Simulation summary

Compound; Space group; System; Method; Result; measured
TaNb4P5; P-6m2; -1% biaxial strain in the (0001) plane; GGA-PBEsol; "lattice parameter a 3.255 Å; lattice constant c 16.74 Å; D_calc 7.651 g cm⁻³; average nearest-neighbor distance 2.515 Å; minimum distance from Nb to its nearest neighbors 2.513 Å; first-shell Nb bond distance (max.) 2.517 Å"; -
TiZrBa2O6; Fm-3m, no. 225; -; GGA-PBEsol; "lattice parameter a 8.146 Å; D_calc 6.264 g cm⁻³; average nearest-neighbor distance 2.170 Å; minimum distance from O to its nearest neighbors 1.978 Å; first-shell O bond distance (max.) 2.095 Å"; -
ZnPdP4; Pc, no. 7; -3% uniaxial deformation along [001]; GGA-PBEsol; "lattice parameter a 5.967 Å; unit-cell edge length b 4.896 Å; lattice constant c 7.335 Å; D_calc 4.977 g cm⁻³; average nearest-neighbor distance 2.243 Å; minimum distance from P to its nearest neighbors 2.193 Å"; -
MoWZr2S8; P3m1, no. 156; -1.5% uniaxial deformation along [1-100]; PBE+D3(BJ); "lattice parameter a 3.302 Å; lattice constant c 24.16 Å; D_calc 5.179 g cm⁻³; average nearest-neighbor distance 2.475 Å; minimum distance from S to its nearest neighbors 2.428 Å; first-shell S bond distance (max.) 2.527 Å"; -
ordered Ta1.5Nb0.5O5; Amm2, no. 38; +0.5% uniaxial deformation along [100]; GGA-PBEsol; "lattice parameter a 7.178 Å; unit-cell edge length b 7.142 Å; lattice constant c 9.450 Å; D_calc 5.455 g cm⁻³; average nearest-neighbor distance 1.867 Å; minimum distance from Nb to its nearest neighbors 1.855 Å"; -
Al2Ga3P4As; R3m, no. 160; -; GGA-PBE; "lattice parameter a 3.926 Å; lattice constant c 48.09 Å; D_calc 3.584 g cm⁻³; average nearest-neighbor distance 2.393 Å"; -
Na3PS4; P-421c, no. 114; 6 GPa; LDA; "lattice parameter a 6.474 Å; lattice constant c 6.541 Å; D_calc 2.764 g cm⁻³; average nearest-neighbor distance 2.273 Å; minimum distance from Na to its nearest neighbors 2.642 Å; first-shell Na bond distance (max.) 2.885 Å"; "Na3PS4 (cubic, I-43m) at ambient pressure: density = 2.2 g/cm³ (approximate value); Na3PS4 (tetragonal, P-421c) at ambient pressure: a = 6.956, c = 7.088 Å (powder XRD)"
β-quartz GeO2; P6222; at 6 GPa; GGA-PBE; "lattice parameter a 5.252 Å; D_calc 3.627 g cm⁻³"; GeO2 (phase not stated) at ambient pressure: density = 4.28 g/cm³
trigonal Te; P3121; +0.75% biaxial strain in the (11-20) plane; PBE+D3(BJ); "lattice parameter a 4.323 Å; lattice constant c 6.006 Å; D_calc 6.584 g cm⁻³; average nearest-neighbor distance 2.931 Å; minimum distance from Te to its nearest neighbors 2.930 Å; first-shell Te bond distance (max.) 2.933 Å"; "unstrained Te (hexagonal chains, P3121): density = 6.25 g/cm³ (298 K); unstrained Te (α (γSe type), P3121): a = 4.457, c = 5.926 Å (298 K)"
MnSe; R-3m, no. 166; (0001) in-plane biaxial strain of -2%; GGA-PBE; "lattice parameter a 3.744 Å; lattice constant c 9.479 Å; D_calc 5.798 g cm⁻³; average nearest-neighbor distance 2.677 Å; minimum distance from Mn to its nearest neighbors 2.677 Å; first-shell Mn bond distance (max.) 2.677 Å"; unstrained MnSe (α, NaCl type, Fm-3m): density = 5.47 g/cm³ (X-ray lattice constant)
Ba2H3NO6; P-62m, no. 189; -; GGA-PBEsol; "lattice parameter a 6.891 Å; lattice constant c 3.758 Å; D_calc 4.165 g cm⁻³; average nearest-neighbor distance 1.371 Å; minimum distance from Ba to its nearest neighbors 2.759 Å; first-shell Ba bond distance (max.) 3.043 Å"; a = 6.907, c = 3.803 Å (single crystal, single-crystal X-ray diffraction)
NiRhAs; P4/nmm, no. 129; -; GGA-PBEsol; "lattice parameter a 3.558 Å; lattice constant c 6.112 Å; D_calc 10.15 g cm⁻³; average nearest-neighbor distance 2.356 Å"; a = 3.565, c = 6.161 Å (diffraction), density = 10.09 g/cm³ (zaccariniite)
ordered MoS0.5Se1.5; -; 2D form; GGA-PBEsol; "lattice parameter a 3.235 Å; unit-cell edge length b 5.599 Å; average nearest-neighbor distance 2.452 Å; vertical distance between the top and bottom atoms 3.376 Å; minimum distance from S to its nearest neighbors 2.388 Å; first-shell S bond distance (max.) 2.395 Å"; -
MgSe2O5; C2/c, no. 15; +1.2% uniaxial deformation along [001]; GGA-PBEsol; "lattice parameter a 7.936 Å; unit-cell edge length b 10.64 Å; lattice constant c 5.641 Å; D_calc 4.084 g cm⁻³; average nearest-neighbor distance 1.757 Å; minimum distance from Mg to its nearest neighbors 2.077 Å"; -
Ni3GeSi2; Pm, no. 6; +2% uniaxial deformation along [001]; r²SCAN; "lattice parameter a 5.743 Å; unit-cell edge length b 3.056 Å; lattice constant c 8.149 Å; D_calc 7.080 g cm⁻³; average nearest-neighbor distance 2.332 Å; minimum distance from Ni to its nearest neighbors 2.305 Å"; -
Hf2CaBaO6; P4/mmm, no. 123; -; GGA-PBE; "lattice parameter a 5.886 Å; lattice constant c 4.157 Å; D_calc 7.269 g cm⁻³; average nearest-neighbor distance 2.250 Å"; -
Mo4S3Se4Te; Cm, no. 8; -1.6% uniaxial deformation along [010]; r2SCAN+D3(BJ); "lattice parameter a 26.61 Å; unit-cell edge length b 3.226 Å; lattice constant c 5.693 Å; D_calc 6.423 g cm⁻³; average nearest-neighbor distance 2.465 Å; minimum distance from Se to its nearest neighbors 2.512 Å"; -
Ni3PtGeSi3; Pm, no. 6; -; GGA-PBE; "lattice parameter a 5.307 Å; unit-cell edge length b 3.475 Å; lattice constant c 5.826 Å; D_calc 8.161 g cm⁻³; average nearest-neighbor distance 2.341 Å; β (conventional cell) 90.34 degrees"; -
GaYN2; P3m1, no. 156; (0001) in-plane biaxial strain of +1.2%; GGA-PBEsol; "lattice parameter a 3.562 Å; lattice constant c 5.370 Å; D_calc 5.252 g cm⁻³; average nearest-neighbor distance 2.025 Å; minimum distance from Y to its nearest neighbors 2.162 Å; first-shell Y bond distance (max.) 2.313 Å"; -
HfO2; P6422; -; GGA-PBE; "lattice parameter a 6.173 Å; lattice constant c 6.782 Å; D_calc 4.685 g cm⁻³; average nearest-neighbor distance 1.950 Å; minimum distance from Hf to its nearest neighbors 1.950 Å; first-shell Hf bond distance (max.) 1.950 Å"; HfO2 (phase not stated): density = 10.2 g/cm³
TaTiSiGe; Pmmm, no. 47; (010) in-plane biaxial strain of -3%; GGA-PBE; "lattice parameter a 3.503 Å; unit-cell edge length b 4.763 Å; lattice constant c 7.347 Å; D_calc 8.928 g cm⁻³; average nearest-neighbor distance 2.521 Å; minimum distance from Si to its nearest neighbors 2.507 Å"; -
Sn4Cu2AuCo; P3m1, no. 156; 4.5 GPa; GGA-PBE; "lattice parameter a 4.066 Å; lattice constant c 10.49 Å; D_calc 9.489 g cm⁻³; average nearest-neighbor distance 2.593 Å; minimum distance from Co to its nearest neighbors 2.495 Å; first-shell Co bond distance (max.) 2.675 Å"; -
InNi2Sb; Pmma, no. 51; +1% uniaxial deformation along [001]; GGA-PBE; "lattice parameter a 5.098 Å; unit-cell edge length b 3.987 Å; lattice constant c 6.956 Å; D_calc 8.315 g cm⁻³; average nearest-neighbor distance 2.586 Å; minimum distance from Ni to its nearest neighbors 2.549 Å"; -
Re24Cr4Ti; I-43m, no. 217; -; GGA-PBE; lattice parameter a 9.580 Å; -
Sb3N5; Cmcm, no. 63; -1.2% uniaxial deformation along [001]; GGA-PBEsol; "lattice parameter a 4.035 Å; unit-cell edge length b 10.58 Å; lattice constant c 10.24 Å; D_calc 6.611 g cm⁻³; average nearest-neighbor distance 2.058 Å; minimum distance from N to its nearest neighbors 2.001 Å"; -
MnCdSe2; Cm, no. 8; +0.75% uniaxial deformation along [001]; GGA-PBEsol; "lattice parameter a 7.185 Å; unit-cell edge length b 4.195 Å; lattice constant c 7.294 Å; D_calc 5.220 g cm⁻³; average nearest-neighbor distance 2.520 Å; minimum distance from Cd to its nearest neighbors 2.615 Å"; -
NbReB; Fmmm; -; GGA-PBE; "lattice parameter a 4.845 Å; unit-cell edge length b 7.772 Å; lattice constant c 8.008 Å; D_calc 12.77 g cm⁻³; average nearest-neighbor distance 2.389 Å; minimum distance from Nb to its nearest neighbors 2.421 Å"; -
Si3As4; P31c; -; GGA-PBEsol; "lattice parameter a 10.04 Å; lattice constant c 7.278 Å; D_calc 4.014 g cm⁻³; average nearest-neighbor distance 2.373 Å; minimum distance from As to its nearest neighbors 2.359 Å; first-shell As bond distance (max.) 2.428 Å"; -
TaVN2; P-6; -1% biaxial strain in the (0001) plane; GGA-PBE; "lattice parameter a 5.039 Å; lattice constant c 5.712 Å; D_calc 10.31 g cm⁻³; average nearest-neighbor distance 1.980 Å; minimum distance from V to its nearest neighbors 1.905 Å; first-shell V bond distance (max.) 2.101 Å"; -
breithauptite (NiSb); P63/mmc, no. 194; -; GGA-PBE; "lattice parameter a 3.971 Å; lattice constant c 5.163 Å; D_calc 8.501 g cm⁻³; average nearest-neighbor distance 2.606 Å"; a = 3.938 Å (breithauptite, NiAs type, X-ray diffraction), density = 8.639 g/cm³ (breithauptite, niccolite type, 298 K, X-ray diffraction)
CsCl-type FeCo; -; 4.5 GPa; GGA-PBEsol; "lattice parameter a 2.793 Å; D_calc 8.751 g cm⁻³; average nearest-neighbor distance 2.418 Å; minimum distance from Co to its nearest neighbors 2.418 Å; first-shell Co bond distance (max.) 2.418 Å; dilatation ΔV/V -1.948 %"; "FeCo (CsCl type, Pm-3m) at ambient pressure: a = 2.857 Å; FeCo (wairauite, Pm-3m) at ambient pressure: density = 8.23 g/cm³ (calculated from X-ray cell)"
schafarzikite-type MnSb2O4; -; -; PBE+U; "lattice parameter a 8.875 Å; lattice constant c 6.143 Å"; a = 8.685, c = 5.98 Å (Pb3O4 type)